Calculated properties

When CdS (P63mc) is measured, the bulk modulus is 60.7 GPa. When NaCl-type CdS is calculated with DFT (PBEsol), the bulk modulus K is 84 GPa.
When Pt8Ni3Co4 in I4/mmm, #139 is calculated with DFT (PBEsol), the bulk modulus K is 256 GPa.
When Ga3Rh10Ti7 in C2/m, #12 is calculated with r2SCAN meta-GGA, the bulk modulus K is 207 GPa.
When Li4V2O7 in P212121 is calculated with r2SCAN meta-GGA, the bulk modulus K is 46 GPa.
We ran r2SCAN meta-GGA on Cd2Cu4MnTi6 in I4/mmm, #139 and found that its bulk modulus K is 129 GPa.
When Mn4Co3O14 in P4_2/mnm, #136 is calculated with r2SCAN+U+rVV10, the bulk modulus K is 264 GPa.
We ran r2SCAN meta-GGA on Cu4Ga3OsTe8 in P-4 and found that its bulk modulus K is 57 GPa.
We ran r2SCAN+rVV10 on ThTe4 in P4/mcc, #124 and found that its bulk modulus K is 24 GPa.
When BaSrCa4Ru8Si8 in P4mm is calculated with r2SCAN meta-GGA, the bulk modulus K is 49 GPa.
When Zr4CN3 in Pm-3m, #221 is calculated with r2SCAN meta-GGA, the bulk modulus K is 256 GPa.
When Sr5NiPd3Zn in Cmc21 is calculated with r2SCAN meta-GGA, the bulk modulus K is 36 GPa.
We ran r2SCAN+rVV10 on CsY3Zr5N9 in P63mc and found that its bulk modulus K is 179 GPa.
When Mo6MgCaSe8 in P-1, #2 is calculated with r2SCAN meta-GGA, the bulk modulus K is 54 GPa.
We ran r2SCAN meta-GGA on Ag3VSe4 in P-43m and found that its bulk modulus K is 22 GPa.
We ran r2SCAN meta-GGA on Ta3Li2N4 in P6_3/mmc, #194 and found that its bulk modulus K is 205 GPa.
When TiRbO3 in C2/m, #12 is calculated with r2SCAN meta-GGA, the bulk modulus K is 49 GPa.
We ran r2SCAN meta-GGA on Ga2SiO3 in P4/n and found that its bulk modulus K is 35 GPa.
We ran r2SCAN meta-GGA on RaPbS2 in P21/c and found that its bulk modulus K is 25 GPa.
When HfY3N4 in Cmmm, #65 is calculated with r2SCAN meta-GGA, the bulk modulus K is 196 GPa.
We ran r2SCAN+rVV10 on Co3BiC9O9 in P6_3mc, #186 and found that its bulk modulus K is 9 GPa.
We ran r2SCAN meta-GGA on TaPa in P4/nmm, #129 and found that its bulk modulus K is 134 GPa.
We ran r2SCAN meta-GGA on ThGaAcN2 in P2_1/m, #11 and found that its bulk modulus K is 96 GPa.
When GeSiSe3 in C2/m, #12 is calculated with r2SCAN+D4, the bulk modulus K is 24 GPa.
We ran r2SCAN meta-GGA on Ti4O in Pmmm, #47 and found that its bulk modulus K is 145 GPa.